Simulation summary

- Br1 I1 Pb1 (space group C2/m, no. 12): DD-RSH-CAM calculated smallest valence-to-conduction band gap at the same k-point 3.667 eV
- F6 Mg1 Sn1 (space group P312, no. 149): GW (G₀W₀@PBEsol) calculated smallest valence-to-conduction band gap at the same k-point 9.376 eV
- famatinite (Cu3SbS4): HISS (remark: doubtful) calculated smallest valence-to-conduction band gap at the same k-point 0.858 eV; vs lab value: band gap 0.74 eV (famatinite, 298 K)
- ordered InSBr0.5I0.5 (space group Cm, no. 8): SCAN+rVV10 calculated smallest valence-to-conduction band gap at the same k-point 1.915 eV
- AsSI (space group P21/m): DD-RSH-CAM calculated smallest valence-to-conduction band gap at the same k-point 2.250 eV
- RbScGeCl6 (space group P312), -1.5% biaxial strain in the (10-10) plane: GW (G₀W₀@PBE) calculated smallest valence-to-conduction band gap at the same k-point 5.774 eV
- F1 N1 S1 (space group P-42_1c, no. 114): vdW-DF calculated smallest valence-to-conduction band gap at the same k-point 2.933 eV
- In1 P1, shear strain of +1.2% between the [110] and [001] directions: DD-RSH-CAM calculated smallest valence-to-conduction band gap at the same k-point 1.313 eV; vs lab value: unstrained In1 P1 (F-43m): band gap 1.35 eV (300 K)
- Hf1 O3 Pb1 (space group R3m, no. 160), ε_biax = -2.25% in the (0001) plane, all other strains zero: DFT-HSE06 calculated smallest valence-to-conduction band gap at the same k-point 4.073 eV, elastic strain energy 18.46 meV/atom, average in-plane normal stress (+ tensile, − compressive) -9.412 GPa; vs lab value: unstrained Hf1 O3 Pb1 (perovskite, Pbam): band gap 3.4 eV (optical measurement)
- ordered In0.5Ga0.5N (space group R-3m, no. 166), at 3 gigapascals: DFT-HSE06 calculated smallest valence-to-conduction band gap at the same k-point 1.927 eV; vs lab value: In0.5Ga0.5N (alloy, wurtzite, P63mc): band gap 1.75 eV (film, 295 K, optical absorption)
- Ag2CO3 (space group P21/m), at 7.5 GPa: CAM-B3LYP calculated smallest valence-to-conduction band gap at the same k-point 6.102 eV
- La2O2Te (space group I4/mmm), +2.25% uniaxial strain along [110]: DFT-HSE06 calculated smallest valence-to-conduction band gap at the same k-point 2.994 eV
- MgZnSe2 (space group P-4m2), +2.25% shear strain between [100] and [001]: PBEsol+U calculated smallest valence-to-conduction band gap at the same k-point 1.729 eV
- Be2 O4 Pd1 (space group Cmmm, no. 65): DFT-HSE06 calculated smallest valence-to-conduction band gap at the same k-point 3.590 eV
- Al1 Sb1, +1% equibiaxial strain in (111): DFT-HSE06 calculated smallest valence-to-conduction band gap at the same k-point 1.973 eV; vs lab value: unstrained Al1 Sb1 (F-43m): smallest direct gap 2.3 eV (300 K)
- Bi1 O5 Ta1 (space group C2/c, no. 15), at the lattice parameters of VBiO5: DFT-r2SCAN calculated smallest valence-to-conduction band gap at the same k-point 1.613 eV
- In1 O8 Sc1 W2 (space group P-3m1, no. 164): DFT-HSE06 calculated smallest valence-to-conduction band gap at the same k-point 4.467 eV
- Pb5Ge2S5Se2 (space group R3m), on the lattice of Pb5Sn2S5Se2: LC-ωPBE+SOC calculated smallest valence-to-conduction band gap at the same k-point 4.515 eV
- Na1 P1 Rb2 (space group P6_3/mmc, no. 194), -0.75% equibiaxial strain in (0001): DD-RSH-CAM calculated smallest valence-to-conduction band gap at the same k-point 1.165 eV
- ordered Mg0.25Cd0.25Zn0.5S (space group I-42m, no. 121), at the lattice parameters of MgCdZn2Se4: r²SCAN+rVV10 calculated smallest valence-to-conduction band gap at the same k-point 2.004 eV
- CsTl2I3 (space group P-3m1), on the lattice of CsK2I3: PBEsol0 calculated smallest valence-to-conduction band gap at the same k-point 3.907 eV
- Sr4N2Se (space group Cmcm): DFT-HSE06 calculated smallest valence-to-conduction band gap at the same k-point 1.468 eV
- In1 K1 S3 (space group Cmc2_1, no. 36): DFT-r2SCAN calculated smallest valence-to-conduction band gap at the same k-point 1.040 eV
- MgGeAs2 (space group I-42d), at 2 GPa: GW (G₀W₀@HSE06) calculated smallest valence-to-conduction band gap at the same k-point 1.967 eV